{"formula": "Na2ScAsS4", "sg": "P2/m", "case": "on the lattice of Na2ScSbS4", "xc": "AK13", "mean clamped-ion dielectric constant": 6.377, "direction-averaged n(0)": 2.525}
{"formula": "BaSr3Mg2Sb3As", "sg": "Cm", "xc": "r2SCAN meta-GGA", "mean clamped-ion dielectric constant": 8.305, "direction-averaged n(0)": 2.882}
{"formula": "Mg4Sn3GeN8", "sg": "P1", "xc": "DFT (PBEsol)", "mean clamped-ion dielectric constant": 5.871, "direction-averaged n(0)": 2.423}
{"formula": "Rb2Na2HfTe4", "sg": "C222", "xc": "r2SCAN meta-GGA", "mean clamped-ion dielectric constant": 3.779, "direction-averaged n(0)": 1.944}
{"formula": "SrGa2S4", "sg": "I422", "xc": "EV93", "mean clamped-ion dielectric constant": 4.711, "direction-averaged n(0)": 2.171, "optical birefringence (extraordinary minus ordinary)": 0.236}
{"formula": "Sr2MgTeO6", "sg": "C2/m", "xc": "DFT (PBEsol)", "mean clamped-ion dielectric constant": 3.796, "direction-averaged n(0)": 1.948}
{"formula": "InGaAl2N3As", "sg": "Cm", "xc": "r2SCAN meta-GGA", "remark": "doubtful", "mean clamped-ion dielectric constant": 7.244, "direction-averaged n(0)": 2.691}
{"formula": "MgAlInSe4", "sg": "Imma", "xc": "AK13", "mean clamped-ion dielectric constant": 5.665, "direction-averaged n(0)": 2.380}
{"formula": "chalcopyrite AgAlSe2", "sg": "I-42d", "case": "under 2 GPa", "measured": "AgAlSe2 (chalcopyrite, I-42d) at ambient pressure: refractive index = 2.47", "xc": "DFT (PBEsol)", "remark": "doubtful", "mean clamped-ion dielectric constant": 7.373, "direction-averaged n(0)": 2.715}
{"formula": "Na2PbHgCl6", "sg": "R3", "case": "-1.5% uniaxial strain along [1-100]", "xc": "SOGGA", "mean clamped-ion dielectric constant": 3.872, "direction-averaged n(0)": 1.968}
{"formula": "InTe", "sg": "R-3m", "measured": "InTe (I4/mcm): thermal conductivity = 0.5 W/(m K) (300 K, lattice part, approximate), thermal conductivity = 1 W/(m K) (300 K), thermal conductivity = 1.2 W/(m K) (single crystal, along c, 300 K, less the electrons' part, PPMS thermal transport option)", "xc": "r²SCAN+D3(BJ)", "remark": "doubtful", "mean clamped-ion dielectric constant": 8.450, "isotropic average of the lattice thermal conductivity tensor at 300 K [W/(m·K)]": 5.374, "basal-plane (⊥ c) lattice thermal conductivity at T = 300 K [W/(m·K)]": 7.430, "lattice contribution to the c-axis thermal conductivity at 300 K [W/(m·K)]": 1.260, "mean phonon thermal conductivity κph at 300 K, excluding phonon-isotope scattering [W/(m·K)]": 5.449, "direction-averaged n(0)": 2.907}
{"formula": "LiNbO3-type ZnSnO3", "case": "(11-20) in-plane biaxial strain of +1%", "xc": "DFT (PBEsol)", "remark": "doubtful", "mean clamped-ion dielectric constant": 5.014, "direction-averaged n(0)": 2.239}
{"formula": "KLiI2", "sg": "Cmcm", "xc": "r2SCAN meta-GGA", "mean clamped-ion dielectric constant": 2.939, "direction-averaged n(0)": 1.714}
{"formula": "Mg3In2Se6", "sg": "R3", "xc": "r2SCAN meta-GGA", "mean clamped-ion dielectric constant": 5.247, "direction-averaged n(0)": 2.291}
{"formula": "Cs2K2H3Br", "sg": "Pmmm", "xc": "DFT (PBEsol)", "mean clamped-ion dielectric constant": 2.893, "direction-averaged n(0)": 1.701}
{"formula": "Sr3ZnN2O", "sg": "P4/mmm", "xc": "DFT (PBEsol)", "remark": "doubtful", "mean clamped-ion dielectric constant": 5.721, "direction-averaged n(0)": 2.392}
{"formula": "CsKBr2", "sg": "R-3m", "xc": "r2SCAN meta-GGA", "mean clamped-ion dielectric constant": 2.468, "direction-averaged n(0)": 1.571, "optical birefringence (extraordinary minus ordinary)": 0.008}
{"formula": "Mg2Ge2PSb3", "sg": "C2", "xc": "r²SCAN+D3(BJ)", "remark": "doubtful", "mean clamped-ion dielectric constant": 12.17, "direction-averaged n(0)": 3.489}
{"formula": "BeAl2Te2Se2", "sg": "P1", "xc": "r2SCAN meta-GGA", "mean clamped-ion dielectric constant": 6.395, "direction-averaged n(0)": 2.529}
{"formula": "CaMgAsN3", "sg": "P21", "xc": "r2SCAN meta-GGA", "mean clamped-ion dielectric constant": 4.564, "direction-averaged n(0)": 2.136}
{"formula": "LaAlSe2", "sg": "P21/m", "xc": "N12", "remark": "doubtful", "mean clamped-ion dielectric constant": 13.92, "direction-averaged n(0)": 3.731}
{"formula": "PbAlBHfSe6", "sg": "R3", "xc": "r2SCAN meta-GGA", "mean clamped-ion dielectric constant": 8.188, "direction-averaged n(0)": 2.861}
{"formula": "NaRa2O6Br", "sg": "Fm-3m", "xc": "DFT (PBEsol)", "remark": "doubtful", "mean clamped-ion dielectric constant": 4.107, "direction-averaged n(0)": 2.026}
{"formula": "CdZn3W4O16", "sg": "P2", "case": "+2% biaxial strain in (100), no Poisson relaxation", "xc": "r²SCAN+D3(BJ)-ATM", "mean clamped-ion dielectric constant": 4.704, "direction-averaged n(0)": 2.169}
{"formula": "BaSrBiInS5", "sg": "Cmc21", "xc": "DFT (PBEsol)", "mean clamped-ion dielectric constant": 7.341, "direction-averaged n(0)": 2.709}
{"formula": "Ta2O5", "sg": "Cmmm", "case": "shear strain of +3% between the [001] and [100] directions", "measured": "unstrained Ta2O5 (phase not stated): electronic permittivity = 4.84 (from refractive index squared), refractive index = 2.28 (at 400 nm)", "xc": "PBEsol+D3(BJ)-ATM", "mean clamped-ion dielectric constant": 5.402, "direction-averaged n(0)": 2.324}
{"formula": "Mg3HgTe4", "sg": "P-43m", "xc": "DFT (PBEsol)", "remark": "doubtful", "mean clamped-ion dielectric constant": 7.206, "direction-averaged n(0)": 2.684}
{"formula": "Cs2SiAs2", "sg": "Ibam", "xc": "DFT (PBEsol)", "mean clamped-ion dielectric constant": 6.400, "direction-averaged n(0)": 2.530}
{"formula": "Sr2HfS4", "sg": "Pbam", "case": "+1% strain along the [010] axis, no transverse cell relaxation", "xc": "r²SCAN+D3(BJ)", "mean clamped-ion dielectric constant": 5.350, "direction-averaged n(0)": 2.313}
{"formula": "SrCaO2", "sg": "P-4m2", "xc": "DFT (PBEsol)", "mean clamped-ion dielectric constant": 3.407, "direction-averaged n(0)": 1.846, "optical birefringence (extraordinary minus ordinary)": 0.004}
{"formula": "CaMgTl2BrCl5", "sg": "P1", "case": "at 4 GPa", "xc": "GAM", "mean clamped-ion dielectric constant": 3.796, "direction-averaged n(0)": 1.948}
{"formula": "Y2AlN3", "sg": "Immm", "xc": "r²SCAN+D3(BJ)", "mean clamped-ion dielectric constant": 7.717, "direction-averaged n(0)": 2.778}